FeGe (#119) by r²SCAN → magnetic moment 0.00 μB/atom [observed: FeGe (cubic B20, P213): saturation moment per atom = 0.5 μB]
KMn₂Cl₆ (#121) by r2SCAN+U → magnetic moment 1.00 μB/atom
AlPaMoO₇ (#160) by r²SCAN → magnetic moment 0.00 μB/atom
NaMnBr₃ (#148) by r2SCAN+U → magnetic moment 0.00 μB/atom
NaLiPb₂F₆ (#146) by r2SCAN+rVV10 → magnetic moment 0.00 μB/atom
LaFe₉Si₄ (#140) by r²SCAN (remark: the magnetic order is undecided) → magnetic moment 1.55 μB/atom
Sr₉FeO₁₀ (#47) by r2SCAN+U → magnetic moment 0.00 μB/atom
Ta₃Ru (#223) by r²SCAN → magnetic moment 0.00 μB/atom
MnSiF7 (P21) by r2SCAN+U+rVV10 → magnetic moment 0.00 μB/atom
Y₃Ru (#62) by r²SCAN → magnetic moment 0.00 μB/atom
KPtAs (P-6m2) by r²SCAN → magnetic moment 0.00 μB/atom
BeCl2 (Pn-3m) by r2SCAN0 → magnetic moment 0.00 μB/atom
CaNi3 (P63/mmc) by r2SCAN+rVV10 (remark: the magnetic order is undecided) → magnetic moment 0.00 μB/atom
NaPbBiCl₆ (#174) by r2SCAN+rVV10 → magnetic moment 0.00 μB/atom
LiCu2O2 (Cmcm) by r²SCAN → magnetic moment 0.00 μB/atom
YAg₃Cl₆ (#146) by r2SCAN+rVV10 → magnetic moment 0.00 μB/atom
BaAg₂Si₂ (#139) by r²SCAN → magnetic moment 0.00 μB/atom
CaMnTc2O6 (P21/m) by r2SCAN+U → magnetic moment 0.00 μB/atom
TlCr3Se5 (C2/m) by r²SCAN → magnetic moment 1.00 μB/atom
ZrNiB₂ (#62) by r²SCAN → magnetic moment 0.00 μB/atom
Mn₅P₂Te₂ (#164) by r²SCAN → magnetic moment 0.00 μB/atom
BaMgNH (#129) by r²SCAN → magnetic moment 0.00 μB/atom
K4CaSb2 (R-3m) by GGA-PBE → magnetic moment 0.00 μB/atom
TiCrB₈ (#47) by r²SCAN → magnetic moment 0.00 μB/atom
Ba₂SrNb₂O₈ (#4) by r²SCAN → magnetic moment 0.00 μB/atom
RbAu₂PS₄ (#23) by r²SCAN → magnetic moment 0.00 μB/atom
PbBi₂CuO₅ (#81) by r2SCAN+rVV10 (remark: the magnetic order is undecided) → magnetic moment 0.00 μB/atom
ThRhGe (#194) by r²SCAN → magnetic moment 0.00 μB/atom
TlAlF₄·H₂O (#2) by r²SCAN → magnetic moment 0.00 μB/atom
Nb₂PSe₂ (#166) by GGA-PBE → magnetic moment 0.00 μB/atom
BaAgGe₅ (#119) by r²SCAN → magnetic moment 0.00 μB/atom
KBaLu₃O₆ (#5) by r²SCAN → magnetic moment 0.00 μB/atom